First-principles data

SrGeSe2 [#14], (010) facet; r²SCAN+rVV10; ionisation energy I at the semilocal level 4.30 eV; χ (semilocal DFT) 2.44 eV
wurtzite cadmium sulfide, (10-10) facet, atoms: as cut; r²SCAN+rVV10; ionisation energy I at the semilocal level 5.46 eV; χ (semilocal DFT) 3.81 eV [measured: CdS (P63mc): ionisation energy = 7.26 eV (photoemission), electron affinity = 4.5 eV (n-type)]
In2GeSe [#122], (110) facet, against: InP; r²SCAN+rVV10; ionisation energy I at the semilocal level 5.04 eV; χ (semilocal DFT) 4.82 eV
MgCdSi2P4 [#82], (110) facet, against: water; r²SCAN+rVV10; ionisation energy I at the semilocal level 5.70 eV; χ (semilocal DFT) 4.04 eV